DFT results

1. CrHfCN (P21/c): GGA-PBEsol (remark: doubtful: it relaxed to a cell whose proportions differ from the given one's by over 8%) atomic volume 10.3 Å³ per atom
2. Al1 Co2 Fe1 (P4/mmm): r²SCAN E_f -0.39 eV/atom [experiment: Al1 Co2 Fe1 (alloy, Pm-3m): formation enthalpy -90 kJ/mol (298 K, high-temperature direct synthesis calorimetry)]